DFT results

When HfWSe5 (space group I4mm) is calculated with PET-MAD-S 1.6 (machine-learned potential) (remark: without LO-TO splitting), the top optical phonon is 313 cm-1.
We ran GGA-PBE on wurtzite CuCl and found that its mean electron mass is 0.22 m_e. Experiment gives CuCl (phase not stated) an electron mass of 0.43 m_e (weighted average over directions).
We ran PET-OMat-S+D3(BJ) (machine-learned potential) on SnHfS2Se2 (space group P2/m) (+1.5% biaxial strain in the (100) plane) and found that its lowest optical phonon at the zone centre (negative if imaginary) is 44.45 cm⁻¹.
We ran GGA-PBEsol on Ru3YSi2 (space group P6/mmm) (on the lattice of YRu3Al2) and found that its computed band gap is 0.00 eV.
We ran rev-vdW-DF2 on Fe4MnV (space group P-6m2) (remark: doubtful: it includes the strain energy of another functional's geometry) and found that its energy of formation is 0.01 eV/atom.
We ran LDA on beta-Co and found that its longitudinal speed of sound in a polycrystal is 6.640 km/s, its transverse speed of sound in a polycrystal is 3.572 km/s and its elastic Debye temperature is 550.5 K. Experimentally, Co (Fm-3m) has a Debye temperature of 410 K (cubic). Experimentally, Co (P63/mmc) has a longitudinal speed of sound of 5.73 km/s (polycrystal) and a transverse speed of sound of 3.1 km/s (293 K).
We ran GGA-PBEsol on TaAlBa2O6 (space group P4/mmm) (+2% biaxial strain in the (001) plane, other dimensions held) (remark: doubtful) and found that its mean electronic relative permittivity is 4.990.
We ran PBE+D4 on HgLiB2C2 (space group P-3m1) (at 4 GPa) and found that its density of states within about 0.2 eV of the Fermi level is 0.237 states/eV per atom.
When ordered In0.25Ga0.25Al0.5Sb (space group P1) (P1 order with 58% unlike pairs) is calculated with HSEsol (remark: doubtful: it includes the strain energy of another functional's geometry), the energy relative to the Cm order with 46% unlike pairs is -0.483 meV/atom.
When TiHfY2O7 (space group Cm) is calculated with LDA+U, the computed smallest direct gap is 4.516 eV.
We ran LDA on In4Ga2P3Sb3 (space group Cm) (-1.6% biaxial strain in the (001) plane) and found that its volume is 26.7 Å³/atom.
We ran r²SCAN on BiNaS2 (space group Fdd2) and found that its volume is 24.0 Å³/atom.
When BAl5P6 (space group Cm) is calculated with GGA-PBE, the computed smallest direct gap is 1.204 eV.
When ordered Ta0.5Nb0.5SbO5 (space group Pm) is calculated with r²SCAN, the volume is 13.7 Å³/atom.
When Al2Pd (space group Fm-3m) is calculated with TPSS, the computed band gap is 0.00 eV.
When NbTiC2 (space group P4/mmm) is calculated with GGA-PBE, the bulk modulus is 280 GPa.
We ran rev-vdW-DF2 on Sn3SSe5 (space group P3m1) and found that its energy of formation is -0.36 eV/atom.
We ran HSE06@PBE on a sheet of PbS and found that its computed smallest direct gap is 2.103 eV.
We ran LDA (VWN) on rhombohedral Sb (space group R-3m) (at 0.5 GPa) and found that its computed band gap is 0.00 eV. Experiment gives Sb (amorphous) at ambient pressure a band gap of 0.1 eV.
When Ge2Bi2Te5 (space group Cm) (+1.6% biaxial strain in the (001) plane) is calculated with GGA-PBE, the longest distance from Ge to its first shell of neighbours is 3.417 Å and the strain normal to the (001) plane is -0.638 %.
We ran PBE+D3(BJ) on 2H-SnS2 (space group P-3m1) (+1.6% biaxial strain in the (0001) plane) and found that its energy relative to the unstrained cell is 4.935 meV/atom and its mean in-plane stress, positive in tension is 2.197 GPa.
We ran HSE06@PBE on ZnSnO2 (space group P21/m) and found that its computed band gap is 1.78 eV.
When Co3RuSi4 (space group R3) (+2% biaxial strain in the (0001) plane) is calculated with GGA-PBE, the volume is 11.9 Å³/atom.
We ran MACE-MPA-0 (machine-learned potential) on Mg2ZrSiO6 (space group R3) and found that its volume is 10.3 Å³/atom.